Calculated properties

DFT (PBEsol) run on LiNa3O2 [R-3m] finished: V/N = 18.2 A^3/atom
r2SCAN+SOC run on thorium monosilicide [P63/mmc, no. 194], from an initial WZ structure finished: enthalpy of formation = -0.30 eV atom⁻¹; vs lab value: ThSi (Pnma): formation enthalpy = -126 kJ/mol (298 K)
revPBE run on HfMg4SiO8 [C2/m, no. 12], ε_[010] = -1%, uniaxial finished: calculated Eg (direct) = 3.411 eV
DFT (PBEsol) run on Ga3Co2Ir [P4/mmm, no. 123], at 3 GPa finished: relative volume variation = -1.361 %
DFT (PBEsol) run on Sr2TiRuO6 [P4/mmm], -0.75% biaxial strain in the (001) plane finished: cell parameter a = 3.855 angstrom, c = 7.877 angstrom, mass density = 5.961 g cm⁻³, average nearest-neighbour interatomic distance = 2.090 angstrom, shortest O–neighbor distance in the first coordination shell = 1.927 angstrom, longest O–X distance (X = first-shell neighbor) = 1.997 angstrom
MACE-MPA-0 (machine-learned potential) run on CsTe2O6 [R-3m] (remark: doubtful) finished: V/N = 16.4 A^3/atom; vs lab value: volume = 15.51 Å³/atom (110 K, diffraction)
r2SCAN meta-GGA run on InBSb2 [P-4m2, no. 115], ε_[001] = +3%, uniaxial finished: V/N = 26.3 A^3/atom
MACE-MPA-0 (machine-learned potential) run on Al2Zr4CO [P-31m, no. 162] finished: V/N = 16.8 A^3/atom
r2SCAN meta-GGA run on MgB2SnO6 [R-3, no. 148] (remark: without LO-TO splitting) finished: highest Γ-point phonon frequency = 1247 cm⁻¹
RPBE run on ZnHgMgO3 [Cm, no. 8], at 8 GPa finished: V/N = 13.5 A^3/atom
PBE+D3(BJ) run on gallium(II) sulfide [R-3m, no. 166], -1.2% (0001) biaxial strain finished: cell parameter a = 3.573 angstrom, c = 23.23 angstrom, mass density = 3.948 g cm⁻³, average nearest-neighbour interatomic distance = 2.346 angstrom, shortest Ga–neighbor distance in the first coordination shell = 2.346 angstrom, longest Ga–X distance (X = first-shell neighbor) = 2.451 angstrom; vs lab value: unstrained GaS (3-layer polytype, R-3m): a = 3.605, c = 23.45 Å (powder X-ray diffraction); unstrained GaS (P63/mmc): density = 3.86 g/cm³ (298 K)
DFT (PBE) run on MoN [P63/mmc], -3% uniaxial strain along [0001] finished: mean ε_trans = 0.845 %